According to r²SCAN, Sc3PdAl12 [P4/mmm, #123] has a calculated band gap of 0.00 eV.
According to r²SCAN, Ni3FeSe4 [P-43m] has a nickel 3d density of states at the Fermi energy per eV per nickel atom of 0.81, an iron 3d density of states at the Fermi energy per eV per iron atom of 0.20 and a selenium 4p density of states at the Fermi energy per eV per selenium atom of 0.34.
At the r²SCAN level, Ta3NbC4 [Cmmm, #65] shows a wavelength of the reflectance dip of 420 nm and a reflectivity at the dip wavelength of 29 %.
At the r²SCAN level, Sr2La4Mg2RuO12 [I4/mmm] shows a Mg quadrupolar coupling constant CQ (absolute value) of 15.5 MHz and a highest Mg NQR frequency of 4.66 MHz.
At the r2SCAN+rVV10 shifted to the HSE06 gap level, C13H11N3O7 [P21] shows a long-wavelength refractive index of 1.80, a clamped-ion dielectric permittivity ε(∞) of 3.24, a 589 nm refractive index of 1.86, a Δn (long-wavelength limit) of 0.310, a 589 nm birefringence of 0.349 and a direct absorption onset at α = 1 μm⁻¹ of 2.98 eV.
According to r²SCAN, Ca2Pd3CuSb4 [P-4m2] has a CIE L* of 64, a CIELAB a* (+ red, − green) of 20, a colour coordinate b* of -5 and a C*ab of 20.
According to r2SCAN shifted to the HSE06 gap, Sm2OS2 [P21/c] (remark: 4f levels left out) has a direct absorption onset at α = 1 μm⁻¹ of 3.50 eV, a calculated E_onset − Eg of 0.14 eV, a direct absorption onset at α = 10 μm⁻¹ of 3.96 eV, a direct absorption coefficient at 589 nm of 0.00 per μm and an ideal solar cell efficiency η (thickness L = 0.5 μm, direct absorption) of 1.2 %.
At the r²SCAN level, Sc2Mn2Sn2C [C2/m] (remark: metallic, and in good metals electrons carry most of the heat) shows a B/G ratio of 2.06, a longitudinal speed of sound of 4.69 km/s, a speed of sound (transverse waves) of 2.54 km/s, a mean acoustic wave velocity of 2.84 km/s, a θD of 323 K and a κph,min of 0.80 W m⁻¹ K⁻¹.
In experiments on CoSi3P3 (P21), the band gap is 1.46 eV (powder, diffuse reflectance). At the HSE level, CoSi3P3 [P21, #4] shows a calculated band gap of 1.89 eV.
At the r²SCAN level, Ca2TaPt4Ga3 [P-4m2] shows a real relative permittivity (n² − k²) at 633 nm of -4.0 and an imaginary dielectric function ε2(633 nm) of 25.
According to r²SCAN, Y7Sn3C2 [I4/mmm] has a density of states at the Fermi level with spin-orbit coupling of 0.37 per eV per atom.
According to r²SCAN, CaCoH4 [Cmcm, #63] has a magnetic moment of 0.17 μB per atom.
According to r²SCAN, Y5Ta2O12 [C2/m, #12] (remark: metallic, and in good metals electrons carry most of the heat) has a B/G ratio of 2.23, a longitudinal speed of sound of 6.35 km/s, a speed of sound (transverse waves) of 3.36 km/s, a mean acoustic wave velocity of 3.76 km/s, a θD of 471 K and a κph,min of 1.3 W m⁻¹ K⁻¹.
At the r²SCAN level, V3Mo2Cr2 [C2/m, #12] shows a ΔEf of 0.00 eV/atom.
At the r²SCAN level, Ca2AlGeAs [P21/m, #11] shows an occupied As 4s band center relative to the valence band maximum of -10.42 eV, an electron occupation of the 4p subshell per arsenic atom of 4.7 and an occupied As 4p band center relative to the valence band maximum of -2.10 eV.
According to r²SCAN, LaNiPdSn2 [P4/nmm, #129] has an electron occupation of the 5d subshell per lanthanum atom of 2.1, a mean energy of the filled lanthanum 5d states measured from the Fermi level of -2.26 eV, an electron occupation of the 4f subshell per lanthanum atom of 0.2, a mean energy of the filled lanthanum 4f states measured from the Fermi level of -1.65 eV, an electron occupation of the 3d subshell per nickel atom of 8.9 and a mean energy of the filled nickel 3d states measured from the Fermi level of -1.62 eV.